DFT results

formula & space group & case & theory & remark & result & experiment \\
\hline
FeCoGa2 & #123 & - & DFT-PBEsol & - & mean atomic volume 11.5 Å3/atom & - \\
Hf & Fm-3m & - & DFT-r2SCAN & - & N(E) within ~0.2 eV of EF 1.401 states/eV per atom & - \\
RuAl2 & #139 & -1.5% axial strain along [100] at fixed cross-section & DFT-PBEsol & - & strain energy Es 3.180 meV atom⁻¹; σ (uniaxial, tension positive) -4.948 GPa & - \\
SnSi3O8 & P2/m & - & DFT-r2SCAN & - & effective mass of electrons 0.45 m₀ & - \\
Si2CGe & Pm & - & DFT-PBEsol & - & cell parameter a 5.771 angstrom; lattice constant b 3.461 angstrom; length of lattice vector c 6.132 angstrom; calculated density 3.818 g/cm^3; nearest-neighbor distance averaged over all atoms 2.051 angstrom; conventional-cell β 90.23 degrees & - \\
Sn4SiGe3 & #156 & strained +3.6% in shear between [0001] and [11-20] & DFT-PBE & - & N(E) within ~0.2 eV of EF 0.040 states/eV per atom; strain energy Es 3.110 meV atom⁻¹; shearing stress (τ) 0.940 GPa & - \\
In3Ga2AsSb4 & R3m & - & SCAN & doubtful & N(E) within ~0.2 eV of EF 0.064 states/eV per atom & - \\
WC-type molybdenum monophosphide & - & - & PET-MAD-S 1.6 (machine-learned potential) & without LO-TO splitting & highest-frequency Γ mode without LO–TO splitting 370 cm-1 & highest zone-centre phonon 409 cm⁻¹ (single crystal, Raman at room temperature) \\
KBiHf2O6 & #12 & - & DFT-PBE & - & calculated density 6.259 g/cm^3; nearest-neighbor distance averaged over all atoms 2.102 angstrom; cell parameter a 11.87 angstrom; lattice constant b 5.756 angstrom; length of lattice vector c 5.934 angstrom; conventional-cell β 113.4 degrees & - \\
In2TeS & #69 & +0.8% uniaxial deformation along [001] & DFT-PBEsol & - & strain energy Es 0.087 meV atom⁻¹; σ (uniaxial, tension positive) 0.303 GPa & - \\
Na6Ti2VF18 & P-3m1 & - & DFT-r2SCAN & - & largest single-site spin moment (m_max) 0.970 μ_B & - \\
LaZn2 & #191 & strained +2.25% in shear between [1-100] and [0001] & WC & - & N(E) within ~0.2 eV of EF 0.823 states/eV per atom; mean magnitude of the group velocity on the Fermi surface 4.026 10⁵ m/s & - \\
Pt3CoGeSi3 & #6 & - & r2SCAN+rVV10 & doubtful: it includes the strain energy of another functional's geometry & formation energy -0.57 eV/atom & - \\
RbSnBr3 (rubidium tin tribromide) & #221 & +0.5% biaxial strain parallel to (111) & PBE0 & - & computed Eg (direct) 2.128 eV & - \\
TaTiV2O8 & Cm & -3% biaxial strain in the (001) plane & PBEsol0 & - & net magnetization 0.25 μB per atom & - \\
Zr3VC4 & Pm-3m & -2% biaxial strain in the (110) plane & DFT (LDA) & - & mean atomic volume 11.2 Å3/atom & - \\